DFT results

[PBEsol] YScN2 (C2/m): enthalpy of formation = -1.91 eV/atom
[PBEsol] ZnCdIn4O8 (F-43m), neutral Zn interstitial, 28-atom cell: displacement d_max of the most displaced host atom = 1.335 Å
[r²SCAN+rVV10] gallium monoarsenide, (110) film, with a thickness of about 10 Å: electron affinity (EA) = 4.21 eV
[PET-MAD-S 1.6 (machine-learned potential)] NaSi2N3 (Cmc21): V/N = 10.5 Å³/atom [observed: volume = 10.59 Å³/atom (293 K, diffraction)]
[LDA] HfSi2N4 (Pm), neutral N-site vacancy (V_N) (site 2 of 8), calculated in a cell of 28 atoms: displacement d_max of the most displaced host atom = 0.453 Å
[PBEsol] rocksalt tantalum(IV) carbide (Fm-3m), N replacing C (N_C), substituted fraction x = 1/16 (remark: doubtful): energy of substitution = -1.05 eV
[r2SCAN] NbV3O10 (Pm): conduction-band effective mass = 1.24 mₑ
[revPBE] BaSrTi2Te6 (P-6m2): N(E) within ~0.4 eV of EF = 0.479 states/eV per atom
[PBE0@PBE] cubic CsO4Cl (F-43m), (001) surface, 12.1 Å film: calculated direct band gap = 8.084 eV
[PBE] ordered Ba0.75Sr0.25 (Fm-3m): N(E) within ~0.2 eV of EF = 1.433 states/eV per atom, mean carrier speed at the Fermi energy = 2.680 10⁵ m/s
[r²SCAN+SOC] Pb3Si2C (I-4m2), neutral Pb-site vacancy (V_Pb) (next to 4 Si), pure-element reservoirs, 30-atom supercell (remark: doubtful: it includes the strain energy of another functional's geometry): formation energy E_f = 0.59 eV
[revPBE] titanium monosilicide, (100) film, around 11 angstroms thick, outermost titanium swapped out for hafnium (remark: doubtful): N(E) within ~0.2 eV of EF = 0.559 states/eV per atom
[PBE] In2AlAsSb2 (11-20) surface (P3m1), 6.7 Å thick: electron affinity (EA) = 4.45 eV
[PBEsol] Zn5S4Te (I-4m2), (100) surface, 7.8 Å film: ⟨dNN⟩ = 2.308 Å, shortest interatomic contact = 2.258 Å
[r2SCAN] TiTaWN3 (P3m1), neutral Ti-site vacancy (V_Ti), calculated in a cell of 24 atoms: average displacement of first-nearest-neighbor atoms away from the defect site = 0.065 Å, displacement d_max of the most displaced host atom = 0.111 Å
[PBE] ordered Ge0.5Si0.5O2 (010) surface (Cmmm), 6.1 Å thick: E_vac − E_VBM = 7.94 eV
[LDA] In3Ga3Al2N8 (Cm): conduction-band effective mass = 0.12 mₑ
[rVV10] ordered Sn0.25Si0.75 (11-20) surface (R3m), H-terminated 12.2 Å slab: electron affinity (EA) = 3.77 eV
[PBE+D3(BJ)] ordered AlSe0.875S0.125 (P3m1), Cl replacing Se (Cl_Se) (site 4 of 7), substituted fraction x = 1/28 (remark: doubtful: the moment doesn't fit the electron count, so bands are partly filled on this k-mesh): calculated largest energy gap near the Fermi level = 0.500 eV, calculated energy separation between the highest filled and lowest empty states = 0.000 eV
[r2SCAN] ordered Si0.5Ge0.25Sn0.25 (11-20) surface (R3m), H-terminated 6.1 Å slab: electron affinity (EA) = 3.24 eV
[SCAN] Li2PdH4 (101) surface (I4/mmm), 7.4 Å thick: E_vac − E_VBM = 5.78 eV
[PBE] CoIr (P4/mmm) (remark: doubtful: the cell and its end members may not have kept one structure): ΔE_mix vs. Fm-3m Ir and Fm-3m Co = 22.41 meV/atom
[PBE] In2NP (11-20) surface (P3m1), 7.8 Å thick: E_vac − E_VBM = 5.26 eV
[PBEsol] ScIn2AlO6 (R3), Ti substituting for Sc, 1 in 4 (remark: doubtful): net spin magnetisation per cell = 0.481 Bohr magnetons, maximum local spin moment = 0.323 Bohr magnetons